[PBE+U] wurtzite OZn [P6₃mc, #186]: V/N = 12.3 Å³/atom [experiment: volume 11.90 Å³/atom (293 K, diffraction)]
[HSE] O₂SnZn [Cm, #8], at a pressure of 12 GPa: theoretical E_g^dir = 2.033 eV
[MACE-MPA-0 (machine-learned potential)] cubic HfO₃Sn: bulk modulus B_0 = 165 GPa
[GGA-PBE] ordered W₀.₂₅Mo₀.₇₅ [P2/m, #10]: V/N = 15.8 Å³/atom
[PBEsol+D3] ordered Cd₀.₅Zn₀.₅Te [P3m1, #156]: theoretical E_gap = 0.84 eV
[GGA-PBE] tetragonal SrZrO3 [I4/mcm]: theoretical E_gap = 3.77 eV
[HSE] I₂Ni, free-standing 2D crystal: theoretical E_gap = 2.44 eV
[rigid-ion Morse (force field)] BaCaO₆Ti₂ [Fm3̄m, #225]: bulk modulus B_0 = 168 GPa
[GGA-PBEsol] LiPSe₄Zn [I4̄, #82]: V/N = 24.2 Å³/atom
[CHGNet 0.3.0 (machine-learned potential)] Gd₂MoO₈Si [I4̄, #82], -1.5% (001) biaxial strain: V/N = 12.2 Å³/atom
[GGA-PBEsol] Al₂Mg₃N₄ [C2/c, #15], -0.75% (010) biaxial strain: largest N–ligand distance in the first coordination shell = 2.310 Å, (010) out-of-plane strain = 0.689 %
[r²SCAN] O₆PbSn₂Zr [Fm3̄m, #225]: V/N = 14.6 Å³/atom
[MACE-MPA-0 (machine-learned potential)] HfO₆SnSrTi [F4̄3m, #216]: E_f = -2.94 eV atom⁻¹
[SevenNet-0 (machine-learned potential)] MoN₂Ti [R3̄m, #166] (remark: without LO-TO splitting): highest phonon wavenumber at q = 0 (without LO–TO splitting) = 590 cm^-1
[GGA-PBE] Mo₂N₃Zr [P3̄m1, #164], +2% (0001) biaxial strain: (0001) out-of-plane strain = -1.355 %
[rSCAN] AgPO3 [R3m]: V/N = 13.8 Å³/atom [experiment: AgPO3 (P21/c): volume 13.24 Å³/atom (293 K, diffraction)]
[GGA-PBEsol] WC-type NNb: bulk modulus B_0 = 339 GPa [experiment: NNb (hexagonal epsilon-NNb, P63/mmc): bulk modulus 373.3 GPa (ceramic, 300 K, ultrasonic interferometry)]
[GGA-PBEsol] AgO₇ScTa₂ [P4/mmm, #123]: V/N = 13.8 Å³/atom
[r²SCAN] IrO₆W [P4/mmm, #123], +2.4% uniaxial deformation along [001]: theoretical E_gap = 0.00 eV
[LDA] B2 TiCu [Pm-3m]: density of states N(E) averaged over approximately E_F ± 0.2 eV = 1.089 states/eV per atom, mean Fermi speed = 2.638 10⁵ m/s, spin polarization near the Fermi level = -3.63 %, maximum atom-resolved spin moment = 0.658 μ_B
[GGA-PBE] EuBi2O4Cl [P4/mmm]: V/N = 17.7 Å³/atom [experiment: volume 16.82 Å³/atom (diffraction)]
[GGA-PBE] CsCl-type RuTi: V/N = 14.6 Å³/atom [experiment: volume 14.47 Å³/atom (diffraction)]
[GLLB-SC] MoS₃Se₅W₃ [P3m1, #156], -3% uniaxial deformation along [112̄0]: theoretical E_gap = 0.67 eV
[GGA-PBE] ordered Mg₀.₄Zn₀.₆O [R3̄m, #166], +2% strain along the [112̄0] axis, no transverse cell relaxation: hole effective mass (harmonic mean over directions) = 1.232 m_e, strain-induced change in total energy = 3.137 meV per atom, uniaxial stress σ (positive in tension) = 5.281 GPa
[LDA] CeGa₂SbTi₂ [P4mm, #99], at a pressure of 2 GPa: theoretical E_gap = 0.00 eV
[HSE06@PBE] 10H-ZnS [P63mc], +1% biaxial strain in the (0001) plane: theoretical E_gap = 3.29 eV [experiment: unstrained ZnS (sphalerite, F-43m): band gap 3.6 eV]
[GGA-PBEsol] RuSi₂ [Fm3̄m, #225], lattice parameters set to CoSi₂ values (remark: without LO-TO splitting): highest phonon wavenumber at q = 0 (without LO–TO splitting) = 396 cm^-1
[MACE-MPA-0 (machine-learned potential)] Hf2NbO6 [P-3m1], -3% biaxial strain in the (0001) plane: strain-induced change in total energy = 15.86 meV per atom, avg. in-plane stress (+ = tension) = -7.721 GPa
[PBE+SOC] γ-AgI, -3% (001) biaxial strain: theoretical E_g^dir = 1.063 eV [experiment: unstrained AgI (sphalerite, F-43m): band gap 2.82 eV (300 K, direct)]
[LDA] GaN₅Y₄ [R3̄m, #166], lattice parameters set to Sc₄GaN₅ values (remark: doubtful: the gap is so narrow that the bands may be crossed or inverted): theoretical E_gap = 0.05 eV
[GW (G0W0@PBE)] ordered W₀.₅Mo₀.₅S₂ [P6̄m2, #187], at a pressure of 1.5 GPa: theoretical E_gap = 1.16 eV [experiment: W0.5Mo0.5S2 (alloy, P63/mmc) at ambient pressure: band gap 1.4 eV (photoluminescence at ambient conditions)]
[SCAN] In₄O₈Si [C2/m, #12] (remark: doubtful): hole effective mass (harmonic mean over directions) = 6.899 m_e